- Ag2InBSe4 [I-4]: r2SCAN+rVV10 magnetization M 0.00 μB/atom
- BaRuB [P4/nmm]: DFT (LDA) magnetization M 0.00 μB/atom
- Ta2MnAl3 [Cmcm]: DFT-r2SCAN magnetization M 0.00 μB/atom
- spinel CoRh2O4: DFT-r2SCAN magnetization M 0.00 μB/atom
- Zr6Os7Ga16 [I4mm]: DFT-r2SCAN magnetization M 0.00 μB/atom
- Sc2Fe3Si [P63/mmc]: DFT-r2SCAN magnetization M 0.00 μB/atom
- TiCoPt [Cmcm]: DFT-r2SCAN magnetization M 0.00 μB/atom
- Ag2MnSiSe4 [Pmn21]: DFT-r2SCAN magnetization M 0.00 μB/atom
- Bi2HgO5 [Pbca]: DFT-r2SCAN magnetization M 0.00 μB/atom
- cobalt blue (CoAl2O4): DFT-HSE06 magnetization M 0.00 μB/atom
- delafossite CuFeO2 [R-3m]: DFT-HSE06 magnetization M 1.25 μB/atom; vs lab value: saturation moment per atom 1.25 μB (delafossite, rhombohedral, powder, in a saturating field, 8 K, pulsed-field magnetization)
- C40 CrSi2 [P6222]: DFT-r2SCAN magnetization M 0.00 μB/atom
- MgB2O4 [C2/c]: r2SCAN+rVV10 magnetization M 0.00 μB/atom
- CdZnTeSe [R3m]: r2SCAN+rVV10 magnetization M 0.00 μB/atom
- SrHfO3 [R-3c]: r2SCAN0 magnetization M 0.00 μB/atom
- La2Rh2Sn [P4/mbm]: DFT-r2SCAN magnetization M 0.00 μB/atom
- TiCoP [Pnma]: DFT-r2SCAN magnetization M 0.00 μB/atom
- Fe3B2 [P4/mbm]: revTPSS (remark: the magnetic order is undecided) magnetization M 1.21 μB/atom
- RbTmW2O8 [C2/c]: DFT-HSE06 (remark: 4f moments left out) magnetization M 0.00 μB/atom
- Ag3BiTe3 [R-3]: DFT-r2SCAN magnetization M 0.00 μB/atom
- La11V4O26 [P-1]: DFT-r2SCAN (remark: the magnetic order is undecided) magnetization M 0.02 μB/atom
- ThSi [Pnma]: DFT-PBEsol magnetization M 0.00 μB/atom
- PbAl2O(BO3)2 [R32]: DFT-r2SCAN magnetization M 0.00 μB/atom
- double perovskite Ba2LuNbO6: DFT-r2SCAN magnetization M 0.00 μB/atom